CaMg2Ga2N4 (space group Cm, no. 8) by HSE06 => volume 12.5 Å³ per atom
pyrite-type PtP2 (space group Pa-3) by r2SCAN => volume 15.6 Å³ per atom [experiment: volume = 15.40 Å³/atom (diffraction)]
Y6P5 (space group C2/m, no. 12) by r2SCAN => volume 24.5 Å³ per atom
Na4Sc3InSi8O24 (space group P2) by r2SCAN => volume 11.5 Å³ per atom
ThCu2Si2 (space group I4/mmm) by r2SCAN => volume 16.5 Å³ per atom
zirconium(IV) molybdate (ZrMo2O8) (space group C2/m, no. 12) by r2SCAN+rVV10 => volume 14.3 Å³ per atom [experiment: ZrMo2O8 (C2/c): volume = 13.00 Å³/atom (diffraction)]
LiSc3Rh4 (space group R-3m) by r2SCAN => volume 15.6 Å³ per atom
copper(I) tetracyanoborate (CuBC4N4) (space group P-43m, no. 215) by r2SCAN => volume 15.6 Å³ per atom
Lu3ScO6 (space group R-3) by r2SCAN => volume 13.4 Å³ per atom
Ce5Hf2O12 (space group C2/m, no. 12) by r2SCAN => volume 15.1 Å³ per atom
antiperovskite La3AlN (space group Pm-3m, no. 221) by r2SCAN+rVV10 => volume 26.2 Å³ per atom
ThRu2Ge2 (space group I4/mmm, no. 139) by rev-vdW-DF2 => volume 18.2 Å³ per atom